Computed values

Within B1WC, chalcopyrite CdSnAs2 (space group I-42d) (remark: doubtful) is found to have a calculated widest DOS gap near the Fermi level E$_F$ of 0.620 eV and a calculated HOMO-LUMO gap of 0.620 eV. In experiments on it, the band gap is 0.26 eV (chalcopyrite, 0 K).

Within SCAN0, a neutral Sc-on-Y antisite (site 2 of 2) in Y3Sc4N7 (space group R-3m) (42-atom cell) is found to have a calculated widest DOS gap near the Fermi level E$_F$ of 1.854 eV and a calculated HOMO-LUMO gap of 1.854 eV.

A neutral vacant H site (VH) in PdKCsH$_4$ (space group I$\bar{4}$m2) (simulation box of 56 atoms) was studied in DFT (r2SCAN), where its calculated widest DOS gap near the Fermi level E$_F$ equals 1.317 eV and its calculated HOMO-LUMO gap equals 1.137 eV.

CdAt$_2$ (space group R$\bar{3}$m) was studied in M06, where its calculated widest DOS gap near the Fermi level E$_F$ equals 2.453 eV and its calculated HOMO-LUMO gap equals 2.453 eV.

Within DFT (LDA), KLi2As (space group Pmmn) is found to have a calculated widest DOS gap near the Fermi level E$_F$ of 0.618 eV and a calculated HOMO-LUMO gap of 0.618 eV.

Within optB86b-vdW, Pb$_6$SSe$_3$Te$_2$ (space group C2/m) is found to have a calculated widest DOS gap near the Fermi level E$_F$ of 0.460 eV and a calculated HOMO-LUMO gap of 0.460 eV.

A neutral O vacancy (3-fold site) in Sc6IrO12 (space group R-3) (38-atom cell) was studied in PBE0, where its calculated widest DOS gap near the Fermi level E$_F$ equals 2.556 eV, its calculated HOMO-LUMO gap equals 2.556 eV, its net spin magnetic moment per cell equals 4 Bohr magnetons and its maximum site-projected spin moment equals 1.057 Bohr magnetons.

Within DD-r2SCANH, a P-on-S substitution (PS) in AcCsS$_2$ (space group R$\bar{3}$m) (on 1 of 14 sublattice sites) (remark: doubtful) is found to have a calculated widest DOS gap near the Fermi level E$_F$ of 2.248 eV.

A vanadium-on-Al substitution in chalcopyrite silver aluminum disulfide (space group I$\bar{4}$2d) (on 1 of 8 sublattice sites) was studied in DD-RSH-CAM, where its calculated widest DOS gap near the Fermi level E$_F$ equals 3.722 eV, its calculated HOMO-LUMO gap equals 3.722 eV, its net spin magnetic moment per cell equals 2 Bohr magnetons and its maximum site-projected spin moment equals 1.836 Bohr magnetons. Experiment gives undoped AgAlS2 (I-42d) a band gap of 3.13 eV (single crystal, room-temperature gap).

Within DFT (r2SCAN), a neutral Se vacancy (site 5 of 6) in In3Ga5Se6S2 (space group Pm) (32-atom cell) is found to have a calculated widest DOS gap near the Fermi level E$_F$ of 0.726 eV and a calculated HOMO-LUMO gap of 0.726 eV.

Within sX-LDA, Au substituting for Zn (site 2 of 5) in MgZn5Te6 (space group P3m1) (1 in 15) (remark: doubtful) is found to have a calculated widest DOS gap near the Fermi level E$_F$ of 1.804 eV, a net spin magnetic moment per cell of 0.000 Bohr magnetons and a maximum site-projected spin moment of 0.000 Bohr magnetons.

CuFrCl$_3$ (space group C2/c) was studied in r2SCAN+rVV10, where its calculated widest DOS gap near the Fermi level E$_F$ equals 3.336 eV and its calculated HOMO-LUMO gap equals 0.919 eV.

Within hybrid DFT (HSE06), Ag substituting for Al (site 1 of 2) in rhombohedral Al4C3 (space group R-3m) (1 in 16) (remark: doubtful) is found to have a calculated widest DOS gap near the Fermi level E$_F$ of 0.543 eV, a net spin magnetic moment per cell of 0.500 Bohr magnetons and a maximum site-projected spin moment of 0.083 Bohr magnetons. In the lab, undoped Al4C3 (R-3m) shows a band gap of 3.0 eV (approximate value).

Within hybrid DFT (HSE06), Al$_5$GaP$_4$As$_2$ (space group P3m1) is found to have a calculated widest DOS gap near the Fermi level E$_F$ of 1.817 eV and a calculated HOMO-LUMO gap of 1.817 eV.

Neutral Ga on the Li site (GaLi) (site 2 of 2) in GaInLi$_2$Te$_4$ (space group I$\bar{4}$) (simulation box of 40 atoms) was studied in evGW@r2SCAN (remark: doubtful), where its calculated widest DOS gap near the Fermi level E$_F$ equals 1.694 eV.

Al substituting for Ge in BaB2GeO6 (space group R-3) (1 in 7) was studied in DFT (r2SCAN), where its calculated widest DOS gap near the Fermi level E$_F$ equals 4.618 eV and its calculated HOMO-LUMO gap equals 0.139 eV.